HSE06 gives SrCo$_2$As$_2$ [I4/mmm] (remark: doubtful: it relaxed to a cell whose proportions differ from the given one's by over 8%) an atomic volume of 17.5 A^3/atom. PBEsol predicts that Ag$_2$CdZrSe$_2$Te$_2$ [Fmm2] has a directionally averaged hole effective mass (harmonic mean) of 0.571 m0. MACE-MPA-0 (machine-learned potential) predicts that Zr$_6$AuAg [Pm$\bar{3}$] has a G$_{VRH}$ of 41.14 GPa, a VRH Young's modulus of 110.7 GPa, an elastic stiffness c11 of 190.5 GPa, an elastic stiffness c12 of 84.25 GPa, an elastic stiffness c44 of 34.64 GPa and a Poisson's ratio (Voigt–Reuss–Hill average) of 0.346. HSE06 predicts that Pb$_7$S$_2$Se$_3$Te$_2$ [R3m] has an effective mass of electrons of 0.49 m0. r2SCAN gives RbBe$_4$As$_3$ [P4/mmm] (same cell size and shape as KBe$_4$As$_3$) an average nearest-neighbor distance of 2.415 Å and a mean distance between the rubidium site and the 20 closest atoms of 3.722 Å. r2SCAN-L predicts that ordered Ti$_{0.5}$Hf$_{0.5}$ [P4/mmm] has an atomic volume of 19.7 A^3/atom. GFN1-xTB (tight binding) predicts that GeSi$_2$ [P3m1] (uniaxial strain ∥ [0001]: +2.4%, transverse dimensions constant) has a theoretical energy band gap of 0.36 eV. r2SCAN predicts that SnCSi [Imm2] has an average DOS within approximately ±0.2 eV of the Fermi level of 0.179 states/eV per atom. PET-MAD-S 1.6 (machine-learned potential) gives ordered AgHg$_2$BSe$_{1.5}$S$_{2.5}$ [P1] a G$_{VRH}$ of 20.73 GPa, a VRH Young's modulus of 55.92 GPa, a highest Gamma-point phonon wavenumber of the calculated cell of 615.5 cm⁻¹, an enthalpy of mixing ΔH$_{mix}$ from the Pmn21 end members AgHg$_2$BS$_4$ and AgHg$_2$BSe$_4$ of -4.204 meV atom⁻¹, a Poisson's ratio (Voigt–Reuss–Hill average) of 0.349 and a longitudinal wave velocity of the polycrystalline aggregate of 3.633 km s⁻¹. PBEsol gives ordered ZnSe$_{0.4}$Te$_{0.6}$ [I$\bar{4}$m2] (remark: without LO-TO splitting) a highest-frequency Γ mode without LO–TO splitting of 218 cm⁻¹. rVV10 gives TiVS$_2$Se$_2$ [P$\bar{3}$m1] a theoretical energy band gap of 0.00 eV. PBEsol+SOC predicts that ordered Sn$_{0.25}$Si$_{0.25}$Ge$_{0.5}$ [Pm] (uniaxial strain ∥ [010]: +2%, transverse dimensions constant) has an average DOS within approximately ±0.2 eV of the Fermi level of 0.047 states/eV per atom. r2SCAN-L predicts that ordered MgS$_{0.2}$Se$_{0.8}$ [Immm] (at 2 GPa) has a theoretical direct gap E$_g$,dir of 2.365 eV. HSE06 gives Mn$_2$RuAl$_3$ [P4/mmm] a magnetic moment per atom of 1.27 μB per atom. r2SCAN predicts that KSnSe$_2$S [P$\bar{1}$] (remark: doubtful: the cell and its end members may not have kept one structure) has an enthalpy of mixing ΔH$_{mix}$ from the P$\bar{1}$ end members KSnS$_3$ and KSnSe$_3$ of 13.76 meV atom⁻¹. r2SCAN predicts that ordered In$_{0.5}$Ga$_{0.5}$As [R3m] has a lowest optical phonon frequency at Γ (imaginary shown as negative) of 38.77 cm⁻¹, a Tr(κ$_L$)/3 at 300 K of 15.54 W/m-K, a κ$_L$ perpendicular to c at 300 K of 16.69 W/m-K and an orientation-averaged phonon thermal conductivity at 300 K for isotopically pure material of 15.67 W/m-K. Experimentally, In0.5Ga0.5As (alloy, F-43m) has a thermal conductivity of 0.05 W/(cm K), or 5 W/(m K) (polycrystal, lattice part, minimum of the alloy series). HSE06 predicts that HfZn2Ge [P4/mmm] has an E$_f$ of -0.31 eV per atom. PBEsol predicts that Ir5LiAl4 [P4/mmm] (on the lattice of Ir5ZnAl4) has an intrinsic resistivity at 300 K of 3.8 μΩ-cm. PBEsol predicts that HgPb$_2$I$_4$ [C2/m] has a theoretical direct gap E$_g$,dir of 1.803 eV. HSE06 gives PdNiO2 [R-3m] an atomic volume of 10.5 A^3/atom. LDA gives ordered Cd$_{0.25}$Hg$_{0.75}$O [Pm] ((010) biaxial strain, ε = +2%) a total energy per atom referenced to zero strain of 4.978 meV atom⁻¹ and a mean in-plane stress σ$_∥$ (positive = tensile) of 2.482 GPa. PBEsol predicts that In3Al2GaP5Bi [Cm] has a G$_{VRH}$ of 32.28 GPa, a VRH Young's modulus of 83.24 GPa, a highest Gamma-point phonon wavenumber of the calculated cell of 426.6 cm⁻¹, an enthalpy of mixing ΔH$_{mix}$ from the Cm end members In$_3$Al$_3$P$_5$Bi and In$_3$Ga$_3$P$_5$Bi of 1.835 meV atom⁻¹, a Poisson's ratio (Voigt–Reuss–Hill average) of 0.289 and a longitudinal wave velocity of the polycrystalline aggregate of 4.809 km s⁻¹. PBEsol gives discandium carbide [R$\bar{3}$m] a lattice constant a of 3.298 Å, a lattice constant c of 16.49 Å, a crystal density of 3.269 g/cm³, an average nearest-neighbor distance of 2.263 Å and a d$_{min}$(Sc–any atom) of 2.263 Å. When Sc2C (R-3m) is measured, a = 3.337, c = 16.346 Å (295 K, powder X-ray diffraction). PBEsol predicts that Cs$_3$SeO$_4$F [P$\bar{4}$3m] (remark: doubtful) has a directionally averaged hole effective mass (harmonic mean) of 2.428 m0. r2SCAN-L predicts that Nb$_2$CrMn [Fm$\bar{3}$m] has an atomic volume of 14.5 A^3/atom. HSE06 predicts that BeZnTe$_2$ [Pmn2$_1$] (remark: doubtful: it includes the strain energy of another functional's geometry) has an E$_f$ of -0.53 eV per atom. HISS gives bismuth trisulfide [P2$_1$/c] a theoretical energy band gap of 1.40 eV. In experiments on Bi2S3 (phase not stated), the band gap is 1.3 eV (direct, approximate). r2SCAN+D3(BJ) gives Bi4Sb2Se3 [P-3m1] (on the lattice of Bi4As2Se3) (remark: without LO-TO splitting) a highest-frequency Γ mode without LO–TO splitting of 172 cm⁻¹. r2SCAN predicts that LuBiO4 [P2/c] has a theoretical direct gap E$_g$,dir of 0.987 eV. r2SCAN predicts that MnP-type iridium monosilicide [Pnma] has an E$_f$ of -0.73 eV per atom. When it is measured, the formation enthalpy is -129 kJ/mol. r2SCAN gives Ta$_4$AlW$_5$ [P4/mmm] (remark: without LO-TO splitting) a highest-frequency Γ mode without LO–TO splitting of 350 cm⁻¹. r2SCAN gives AgBC$_4$P$_4$ [P$\bar{4}$3m] an effective mass of electrons of 1.81 m0.